First-principles data

VFeIr2 (Pmmm) by AM05 → ΔE_f -0.31 eV/atom
Ru7Mn3 (P3m1) by PET-OMat-S (machine-learned potential) → bulk elastic modulus 295 GPa
Ta4Os2NiPdSn4 (I-4) by r2SCAN+rVV10 → ΔE_f -0.26 eV/atom
SrPtZnAs2 (I-4m2) by MS-B86bl (remark: doubtful: it includes the strain energy of another functional's geometry) → ΔE_f -0.62 eV/atom
Ga4TaNb3O16 (C2), uniaxial [001] strain of -3.6%, laterally clamped by r²SCAN → conduction-band effective mass 1.31 m_0
BaNbSb2O8 (P-3m1) by r²SCAN → N(E) within ~0.4 eV of E_F 0.193 states/eV per atom
Ni2CoGaO6 (R3), +1% biaxial strain in the (0001) plane by r²SCAN → net magnetization 0.20 μ_B/atom
LuTaO4 (Cmc2_1) by SevenNet-l3i5 (machine-learned potential) → ΔE_f -3.20 eV/atom
Cu3TaS3Te (R3m) by r²SCAN → G_H 26.85 GPa, E_Hill 66.42 GPa, elastic stiffness constant C11 72.37 GPa, elastic stiffness constant C12 20.19 GPa, elastic stiffness constant C13 29.96 GPa
C12H16NiO2Se8 (P-1) by LDA+U (remark: doubtful: the gap is so narrow that the bands may be inverted) → conduction-band effective mass 1.37 m_0
Ir2NiAg3 (C2/m) by GGA-PBEsol → N(E) within ~0.2 eV of E_F 1.238 states/eV per atom
Nb4MoSi3C8 (P3m1), (0001) plane strained biaxially by +1.6%, remaining dimensions unchanged by PET-OMAD-S (machine-learned potential) → strain energy 8.239 meV atom⁻¹, average in-plane stress (tensile positive) 6.428 GPa
NiPtSn8 (C222) by r²SCAN → volume 23.4 Å³/atom
cubic double perovskite ScPb2TaO6, under an applied pressure of 6 GPa by HSE → volume 13.0 Å³/atom
NbSeS (P-3m1), P-3m1 order with 38% unlike pairs by MS0 (remark: doubtful: it includes the strain energy of another functional's geometry) → ΔE_f -0.90 eV/atom
Ti2MoCo (Fm-3m) by HSE → N(E) within ~0.2 eV of E_F 0.456 states/eV per atom, mean carrier speed at the Fermi energy 5.644 10⁵ m/s
SmNiO3 (Pm-3m), starting from the Pm-3m structure by MACE-MPA-0 (machine-learned potential) → volume 11.1 Å³/atom; vs lab value: SmNiO3 (Pnma): volume = 10.96 Å³/atom (diffraction)
NiMo5 (Cmmm) by SevenNet-l3i5 (machine-learned potential) (remark: without LO-TO splitting) → highest phonon wavenumber at q = 0 (without LO–TO splitting) 210 cm⁻¹
Gd2Pd6In (P-3m1), +1.5% [0001] uniaxial strain by r²SCAN → spin polarization P close to the Fermi level 4.21 %, highest spin moment of any atom 7.091 μ_B, strain energy 0.999 meV atom⁻¹, uniaxial tensile stress (negative in compression) 1.072 GPa
MnAu3Mg (P2_1/m) by r²SCAN → mean Mg-site bond distance (CN = 12) 2.920 Å
MoCo3Si4 (R3), ε_biax = +3% in the (10-10) plane by r²SCAN → volume 12.2 Å³/atom
Ru3Co3Pt2Ni2 (P4mm) by MACE-MPA-0 (machine-learned potential) → G_H 113.1 GPa, E_Hill 293.0 GPa, elastic stiffness constant C11 423.3 GPa, elastic stiffness constant C12 125.7 GPa, elastic stiffness constant C13 185.4 GPa, elastic stiffness constant C33 309.6 GPa
Hf2Co2Ag (P4/mbm) by AM05 → N(E) within ~0.2 eV of E_F 0.852 states/eV per atom
HfCuIn (P-62m) by WC → N(E) within ~0.2 eV of E_F 0.326 states/eV per atom
In4BAs3Sb2 (Cm), +1% biaxial strain in the (001) plane by r²SCAN → volume 27.7 Å³/atom
Au5Si (Amm2) by GGA-PBEsol → N(E) within ~0.2 eV of E_F 0.311 states/eV per atom
Pb3Hg4STe6 (R3m) by r²SCAN → mass per unit volume 6.769 g/cm3, average distance from each atom to its closest neighbor 2.860 Å, length of lattice vector a 4.671 Å, c-axis lattice parameter 86.53 Å, mean Pb-site bond distance (CN = 4) 3.086 Å
MgScAlTe4 (I-4) by PET-OMAD-S (machine-learned potential) → volume 33.0 Å³/atom
ScInS3 (Cmc2_1) by N12-SX → absorption edge at α = 10 μm⁻¹ 3.557 eV, 589 nm reflectivity 19.93 %, real part of the complex refractive index at 589 nm 2.613, extinction coefficient k at 589 nm 0.000, real part of the complex refractive index at 193 nm 2.082, extinction coefficient k at 193 nm 1.767
MnFe14Co (Cmmm) by GGA-PBEsol → net magnetization 2.06 μ_B/atom
V2TiSi2C5 (P3m1) by PET-MAD-S 1.6 (machine-learned potential) → volume 11.3 Å³/atom
YPt2Ge2 (P4/nmm) by GGA-PBEsol → N(E) within ~0.2 eV of E_F 0.517 states/eV per atom